Sr4Cl5F3 [P-43m] | PET-MAD-S 1.6 (machine-learned potential) | average volume per atom: 24.3 Å³/atom
PbRuO$_3$ [No. 221] | WC | total magnetic moment per atom: 0.26 μ_B/atom
zinc tin trioxide [No. 12], uniaxial [001] strain of +3% | LDA | a-axis length: 12.57 angstrom | lattice constant b: 3.210 angstrom | unit cell dimension c: 6.164 angstrom | ρ$_{calc}$: 6.416 g/cm^3 | average nearest-neighbour interatomic distance: 1.944 angstrom | shortest Zn nearest-neighbour distance: 1.897 angstrom
Nb$_2$WTiO$_8$ [No. 6], +0.8% (001) biaxial strain | MACE-MPA-0 (machine-learned potential) | E$_{strained}$ − E$_{unstrained}$: 0.726 meV atom⁻¹ | mean in-plane stress σ$_∥$ (positive = tensile): 1.234 GPa
magnesium metaniobate [No. 65] | GGA-PBE | ρ$_{calc}$: 4.813 g/cm^3 | average nearest-neighbour interatomic distance: 1.959 angstrom | a-axis length: 6.653 angstrom | lattice constant b: 6.801 angstrom | unit cell dimension c: 9.335 angstrom; vs experiment: MgNb2O6 (magnocolumbite, Pbcn): density = 4.99 g/cm³
Hf$_2$N$_2$S [No. 194], -1.5% (0001) biaxial strain | GGA-PBEsol (remark: without LO-TO splitting) | highest-frequency Γ mode without LO–TO splitting: 655 1/cm
Cr2Se3 [R-3] | SCAN | maximum spin magnetic moment on a single atom: 2.870 Bohr magnetons; vs experiment: ordered moment = 2.6 μB (for Cr, 6.5 K, quoted from the magnetic structure study of Adachi et al.)
BaSn$_2$P$_2$ [No. 139] | GGA-PBEsol | average volume per atom: 27.3 Å³/atom
rock-salt magnesia, +0.8% (111) biaxial strain | GW (G0W0 from PBE) | calculated min. direct gap: 6.682 eV; vs experiment: unstrained MgO (Fm-3m): band gap = 7.8 eV
CuInAsCl [No. 24], +2% (100) biaxial strain | GGA-PBEsol | E$_{strained}$ − E$_{unstrained}$: 2.188 meV atom⁻¹ | mean in-plane stress σ$_∥$ (positive = tensile): 0.812 GPa
Li$_3$PSeS$_3$ [No. 40] | GGA-PBE (remark: doubtful) | directional harmonic mean hole mass ⟨1/m$_h$*⟩⁻¹: 1.499 m_e
Y2InSn5 [I4/mmm] | MACE-MPA-0 (machine-learned potential) | minimum optical phonon frequency ω$_{min}$ at the Γ point (imaginary modes negative): 28.18 1/cm